Simulation summary

We ran DFT-r2SCAN on InZr4N3 [P63/mmc, #194] and found that its density is 7.36 g/cc, its energy relative to competing phases is -3 meV per atom, its cohesive energy is 6.53 eV atom⁻¹ and its density of states at the Fermi level is 0.25 per eV per atom.
When YZnSn2 [P4/nmm] is calculated with DFT-r2SCAN, the surface energy γ of the lowest-energy face in its most stable termination is 0.77 J/m2.
We ran DFT-r2SCAN on MnRu6Al5 [Cmmm, #65] and found that its density is 8.33 g/cc, its energy relative to competing phases is 3 meV per atom, its cohesive energy is 5.55 eV atom⁻¹ and its density of states at the Fermi level is 0.67 per eV per atom.
We ran r2SCAN+rVV10 on Ge2TeSe [Pm, #6] and found that its total magnetic moment per atom is 0.00 μB/atom.
When Rb6Co2O7 [P21/c, #14] is calculated with r2SCAN+U, with faces that a learned potential relaxed and DFT didn't, the E_form of a 5 nm particle from MLFF-relaxed slabs not re-relaxed in DFT is -1.355 eV atom⁻¹.
We ran DFT-r2SCAN on helium at an interstitial site in Sr3W2O9 [C2/c, #15] and found that its binding energy (BE) of one additional He atom is -1.37 eV, its volume change on inserting one He atom is 11.6 Å^3 and its M_tot(host cell + one He atom) − M_tot(host cell) is 0.00 μ_B.
We ran DFT-HSE06 on Ba3RuO6 [P21/c, #14] and found that its computed lowest direct bandgap is 1.36 eV.
When a neutral Mg vacancy in MgCdTe2 [P-4m2] (Mg-rich) is calculated with r2SCAN+rVV10, the formation energy E_f is 4.20 eV.
When TaV15Si8O56 [R3, #146] is calculated with DFT-r2SCAN, the modulus of elasticity in shear is 50 GPa and the modulus of elasticity is 120 GPa.
We ran DFT-r2SCAN on a (0001) slab of RbBO2 [R-3c, #167] and found that its surface energy γ is 0.28 J/m2.
We ran r2SCAN+rVV10 on YB4 [P4/mbm, #127] and found that its bulk modulus B0 is 185 GPa. Experiment gives it a bulk modulus of 185 GPa (powder, high-pressure X-ray diffraction).
When Ti3Sn7O20 [Cmmm, #65] is calculated with DFT-r2SCAN, the density is 6.18 g/cc, the energy relative to competing phases is 30 meV per atom and the cohesive energy is 5.40 eV atom⁻¹.
We ran DFT-r2SCAN on a (301) slab of TlGaTe2 [I4/mcm, #140] and found that its surface energy γ is 0.23 J/m2.
We ran r2SCAN+rVV10 on Na3SmBr6 [R3, #146] (remark: 4f moments left out) and found that its total magnetic moment per atom is 0.00 μB/atom.
We ran r2SCAN+rVV10 on Hf9Re4O3 [P63/mmc, #194] and found that its bulk modulus B0 is 204 GPa.
When Mg4TeS3 [Pm-3m, #221] is calculated with DFT-r2SCAN, the total magnetic moment per atom is 0.00 μB/atom.
When HfTi3Sb2 [I4mm] is calculated with DFT-r2SCAN, the density is 8.01 g/cc, the energy relative to competing phases is 17 meV per atom, the cohesive energy is 4.80 eV atom⁻¹ and the density of states at the Fermi level is 0.66 per eV per atom.
We ran DFT-r2SCAN on Ca2BeN2 [P21/c, #14] and found that its total magnetic moment per atom is 0.00 μB/atom.
When Ba2FeO4 [P21/c, #14] is calculated with DFT-r2SCAN, the elongation of the equilibrium crystal shape is 1.1, the flatness of the equilibrium crystal habit is 1.11, the fraction of the Wulff shape covered by the predominant {hkl} family is 22 %, the mean specific surface energy of the Wulff polyhedron is 0.70 J/m2, the nanoparticle formation energy (size 5 nm) is -2.346 eV atom⁻¹ and the equilibrium crystal shape (ECS) sphericity Ψ is 0.92.
When Zr3Cu4Ge2 [P-62m, #189] is calculated with DFT-r2SCAN, the modulus of elasticity in shear is 79 GPa and the modulus of elasticity is 201 GPa.
When SbSe [P-3m1, #164] is calculated with r2SCAN+D4, the modulus of elasticity in shear is 20 GPa and the modulus of elasticity is 49 GPa.
We ran r2SCAN+rVV10 on KGeP [P63mc] (remark: no self-trapped carrier was found) and found that its hole self-trapping energy is 0.00 eV.
We ran DFT-r2SCAN on BaCu3Ga2 [Cmcm, #63] and found that its V/N is 18.4 Å³ per atom.
We ran DFT-r2SCAN on MnPd14Sb [P4/mmm, #123] and found that its bulk modulus B0 is 175 GPa.